wurtz-stannite Ag2CdS4Si by GLLB-SC => theoretical smallest direct gap 2.401 eV; vs experiment: band gap = 2.56 eV (powder, diffuse reflectance)
CuPtWZn (space group F-43m, cubic) by rSCAN => theoretical band gap 0.0 eV
CaIrLa2 (space group R3m, rhombohedral), P = 6 GPa by HSE => density of states within about 0.2 eV of the Fermi level 1.014 states/eV per atom, mean Fermi velocity 3.151 10⁵ m/s
Tl4IrO4 (space group C2/m) by vdW-DF-C09 => density of states within about 0.2 eV of the Fermi level 0.464 states/eV per atom, spin polarisation near the Fermi level -29.21 %, largest spin moment on one atom 1.305 μB
ordered W0.5Mo0.5S1.75Se0.25 (space group P3m1, trigonal) by GFN1-xTB (tight binding) (remark: doubtful: it relaxed to a cell whose proportions differ from the given one's by over 8%) => volume 18 Å³ per atom
6H-CdI2 (space group P3m1, trigonal) by DD-r²SCANH => theoretical band gap 4.0 eV; vs experiment: CdI2 (phase not stated): band gap = 3.48 eV
PtSe4Sn (space group Imma, orthorhombic) by PET-OMAD-S (machine-learned potential) (remark: without LO-TO splitting) => highest zone-center phonon 225 cm⁻¹
AgAu3La (space group Imm2, orthorhombic) by GGA-PBEsol => volume 21 Å³ per atom
Li2InGaTe4 (space group I-4) by GGA-PBEsol => volume 31 Å³ per atom
Ga4MgO7 (space group C2/c, monoclinic) by PBEsol+D3(BJ) => theoretical smallest direct gap 2.665 eV
SnSi5C4Ge2 (space group P3m1) by SevenNet-0 (machine-learned potential) => bulk modulus 122 GPa
MgCdSi2Sb2As2 (space group C2) by r²SCAN => formation energy -0.2 eV per atom